Simulation summary

Ca<sub>6</sub>Bi<sub>3</sub>Br<sub>2</sub>Cl in P31m, trigonal | PET-OMAD-S (machine-learned potential) | volume: 35.3 Å³ per atom
SnGeSi5C5 in Cm, -2% biaxial strain in the (001) plane | r²SCAN | volume: 16.3 Å³ per atom
FeCo2Si in Fm-3m | MACE-MPA-0 (machine-learned potential) | volume: 11.1 Å³ per atom
YScInN<sub>3</sub> in P3m1, trigonal | PET-OMAD-S (machine-learned potential) | volume: 12.6 Å³ per atom
ordered In<sub>0.5</sub>Ga<sub>0.5</sub>N in P-6m2, hexagonal | LDA | volume: 13.0 Å³ per atom
TiPdGe in P-62m, hexagonal | PBEsol | volume: 15.2 Å³ per atom [expt.: volume 15.52 Å³/atom (293 K, diffraction)]
ordered W<sub>0.5</sub>Mo<sub>0.5</sub>N in Pnnm, orthorhombic | PET-MAD-S 1.6 (machine-learned potential) (remark: doubtful: the cells may differ in a second way, such as a distortion that only some of them made, so their differences needn't come from the stated change) | volume: 10.0 Å³ per atom
Mg<sub>2</sub>HgIn<sub>2</sub>Pb in Pm, monoclinic | MACE-MPA-0 (machine-learned potential) | volume: 25.4 Å³ per atom
CaZn2P2 in P-3m1, -3% uniaxial strain along [0001] | PET-MAD-S 1.6+D3(BJ) (machine-learned potential) | volume: 18.3 Å³ per atom [expt.: unstrained CaZn2P2 (P-3m1): volume 19.31 Å³/atom (diffraction)]
WSiC<sub>2</sub> in R3m, rhombohedral | PW91 | volume: 11.8 Å³ per atom
Ge5Si3 in P3m1 | GFN1-xTB (tight binding) | volume: 23.4 Å³ per atom
SnSi<sub>2</sub>Ge<sub>3</sub> in P3m1, trigonal | r²SCAN | volume: 23.7 Å³ per atom
cubic elpasolite Rb<sub>2</sub>KVF<sub>6</sub> | PET-OMat-S (machine-learned potential) | volume: 18.6 Å³ per atom [expt.: volume 17.36 Å³/atom (diffraction)]
ordered Sn<sub>0.25</sub>Ge<sub>0.75</sub>Se in Pm, monoclinic, -1.5% uniaxial strain parallel to [010] | rev-vdW-DF2 | volume: 24.5 Å³ per atom
ordered GaP<sub>0.8</sub>As<sub>0.2</sub> in R3m, rhombohedral | PET-MAD-S 1.6 (machine-learned potential) | volume: 20.7 Å³ per atom
ordered Al<sub>0.5</sub>Ga<sub>0.5</sub>As in Cm, monoclinic | GFN1-xTB (tight binding) | volume: 22.8 Å³ per atom
cubic CoPb<sub>2</sub>TeO<sub>6</sub>, (001)-plane biaxial strain: +3% | PBE (remark: not the ground state) | volume: 13.5 Å³ per atom [expt.: unstrained CoPb2TeO6 (Fm-3m): volume 12.82 Å³/atom (diffraction)]
orthorhombic cesium lead tribromide in Pnma, orthorhombic, (001)-plane biaxial strain: +1.2% | PBEsol | volume: 37.1 Å³ per atom [expt.: unstrained CsPbBr3 (Pnma): volume 39.83 Å³/atom (diffraction)]
AlBN<sub>2</sub> in P3m1, trigonal, (0001)-plane biaxial strain: -3.6% | LDA | volume: 7.5 Å³ per atom
W<sub>3</sub>N<sub>8</sub> in Cmmm, orthorhombic | SevenNet-0 (machine-learned potential) (remark: doubtful: it relaxed to a cell whose proportions differ from the given one's by over 8%) | volume: 13.0 Å³ per atom
SiGe3 in P3m1 | LAK | volume: 23.2 Å³ per atom
Sc<sub>3</sub>Ga<sub>2</sub>AlN<sub>6</sub> in Cm, monoclinic, (100)-plane biaxial strain: +1.6% | PBE | volume: 13.0 Å³ per atom
LaIrGe<sub>3</sub> in I4mm, tetragonal | rev-vdW-DF2 | volume: 20.7 Å³ per atom
ordered Cd<sub>0.5</sub>Hg<sub>0.5</sub>S in P-4m2, tetragonal | PBEsol | volume: 25.1 Å³ per atom
TaNb<sub>2</sub>N<sub>3</sub> in Immm, orthorhombic | PBEsol | volume: 10.6 Å³ per atom
ordered Sn<sub>0.25</sub>Si<sub>0.75</sub>O<sub>2</sub> in Pmm2, orthorhombic | rigid-ion Morse (force field) | volume: 9.2 Å³ per atom
strontium iodide in Fm-3m, cubic | PW91 | volume: 43.6 Å³ per atom [expt.: SrI2 (Pbca): volume 41.18 Å³/atom (diffraction)]
Pd<sub>5</sub>CuSn<sub>2</sub> in Pmm2, orthorhombic | PET-OMat-S (machine-learned potential) | volume: 16.1 Å³ per atom
YSc2AlN4 in C2/m, -2% biaxial strain in the (100) plane | PET-OMat-S (machine-learned potential) | volume: 11.4 Å³ per atom
ordered Ge<sub>0.25</sub>Si<sub>0.75</sub>O<sub>2</sub> in P3, trigonal | PBEsol | volume: 16.2 Å³ per atom
HfTiNbN<sub>3</sub> in Imm2, orthorhombic | PBEsol | volume: 10.4 Å³ per atom
Ga<sub>6</sub>AlN<sub>3</sub>As<sub>4</sub> in R3m, rhombohedral, (0001)-plane biaxial strain: -1% | PBE+D3(BJ) | volume: 17.6 Å³ per atom